{"compound": "Hf1 Ru1 Zn1 Zr1", "space_group": "I4/mmm, No. 139", "method": "MS-PBEl", "volume [A^3/atom]": 17.5}
{"compound": "Se1 Te1 Zr1", "space_group": "P-3m1, No. 164", "method": "DFT-LDA", "volume [A^3/atom]": 25.5}
{"compound": "Hf1 N2 Ti2", "space_group": "Immm, No. 71", "method": "DFT-LDA", "volume [A^3/atom]": 11.8}
{"compound": "C3 Si4 Sn3", "space_group": "Cm, No. 8", "method": "MACE-MPA-0 (machine-learned potential)", "volume [A^3/atom]": 16.8}
{"compound": "Ca1 Ni2 P2", "space_group": "I4/mmm, No. 139", "method": "PET-OMat-S (machine-learned potential)", "volume [A^3/atom]": 14.3}
{"compound": "Ti4GaSn", "space_group": "P-6m2", "method": "mBEEF", "volume [A^3/atom]": 16.8}
{"compound": "Ag1 Br4 Co1 Cu1", "space_group": "I-4, No. 82", "method": "DFT (PBEsol)", "volume [A^3/atom]": 26.3}
{"compound": "cubic Laves phase TaCr2", "system": "+2% [111] uniaxial strain", "measured": "unstrained TaCr2 (P63/mmc): volume 14.11 Å³/atom (diffraction)", "method": "LAK", "volume [A^3/atom]": 14.2}
{"compound": "Li2 Nb2 S1 Se3", "space_group": "P3m1, No. 156", "system": "+3% [11-20] uniaxial strain", "method": "hybrid DFT (HSE06)", "volume [A^3/atom]": 17.6}
{"compound": "TaMo7", "space_group": "P4/mmm", "method": "DFT (PBEsol)", "volume [A^3/atom]": 15.6}
{"compound": "La2 Ni1 O6 V1", "space_group": "R-3, No. 148", "method": "hybrid DFT (HSE06)", "remark": "not the ground state", "volume [A^3/atom]": 11.8}
{"compound": "ScInZnSe3", "space_group": "Cmcm", "method": "hybrid DFT (HSE06)", "volume [A^3/atom]": 25.2}
{"compound": "Al2 In2 P3 Sb1", "space_group": "Cm, No. 8", "method": "r²SCAN+D3(BJ)-ATM", "volume [A^3/atom]": 24.7}
{"compound": "Mn1 Rh4", "space_group": "I4/m, No. 87", "method": "PET-OMat-S (machine-learned potential)", "remark": "not the ground state", "volume [A^3/atom]": 13.8}
{"compound": "Ga1 Sb1 Si1", "space_group": "P-3m1, No. 164", "method": "SevenNet-l3i5 (machine-learned potential)", "volume [A^3/atom]": 25.8}
{"compound": "I6 Mg2 V1", "space_group": "P-31m, No. 162", "method": "r²SCAN+D3(BJ)-ATM", "volume [A^3/atom]": 33.9}
{"compound": "Cd4 Mg2 S1 Te5", "space_group": "P3m1, No. 156", "method": "DFT (r2SCAN)", "volume [A^3/atom]": 32.9}
{"compound": "In2 Pd1", "space_group": "I4/mcm, No. 140", "system": "under biaxial strain of +1.6% in the (100) plane", "method": "hybrid DFT (HSE06)", "volume [A^3/atom]": 20.8}
{"compound": "Nb4 Ta3", "space_group": "I4/mmm, No. 139", "method": "hybrid DFT (HSE06)", "volume [A^3/atom]": 17.9}
{"compound": "Ag2AlBS4", "space_group": "I-4", "system": "+0.75% biaxial strain in the (001) plane", "method": "DFT (PBEsol)", "volume [A^3/atom]": 18.2}
{"compound": "Ta3 Tl1", "space_group": "P4/mmm, No. 123", "system": "external pressure of 4.5 GPa", "method": "HISS", "volume [A^3/atom]": 18.3}
{"compound": "Cu1 La2 Si1", "space_group": "Fm-3m, No. 225", "method": "MACE-MPA-0 (machine-learned potential)", "volume [A^3/atom]": 25.0}
{"compound": "NbAu4", "space_group": "Fmmm", "method": "DFT (PBEsol)", "remark": "doubtful: it relaxed to a cell whose proportions differ from the given one's by over 8%", "volume [A^3/atom]": 17.0}
{"compound": "MgTe (magnesium telluride)", "space_group": "P42/mnm, No. 136", "measured": "MgTe (P63mc): volume 32.42 Å³/atom (diffraction)", "method": "DFT (PBEsol)", "volume [A^3/atom]": 34.9}
{"compound": "Al1 B2 N3", "space_group": "Imm2, No. 44", "system": "external pressure of 20 GPa", "method": "DFT (r2SCAN)", "volume [A^3/atom]": 6.9}
{"compound": "Mg4YSc3Ir2", "space_group": "Amm2", "method": "MS-B86bl", "volume [A^3/atom]": 22.1}
{"compound": "La4 O12 Ti3", "space_group": "R-3, No. 148", "measured": "volume 12.33 Å³/atom (diffraction)", "method": "r²SCAN+rVV10+SOC", "volume [A^3/atom]": 12.2}
{"compound": "Al2 Hf1 Zn1", "space_group": "P4/mmm, No. 123", "method": "revTPSS", "volume [A^3/atom]": 16.1}
{"compound": "Ti3Se", "space_group": "Cmcm", "method": "optPBE-vdW", "volume [A^3/atom]": 16.6}
{"compound": "Be3 Cd2 Mg1 Se6", "space_group": "C2, No. 5", "method": "DFT (PBEsol)", "volume [A^3/atom]": 21.7}
{"compound": "NaZnSeH", "space_group": "R-3m", "system": "+1.5% biaxial strain in the (11-20) plane", "method": "rev-vdW-DF2", "volume [A^3/atom]": 19.2}
{"compound": "ordered Ga0.25Al0.75N", "space_group": "Amm2, No. 38", "system": "under biaxial strain of -0.5% in the (001) plane", "method": "PET-OMAD-S (machine-learned potential)", "volume [A^3/atom]": 10.7}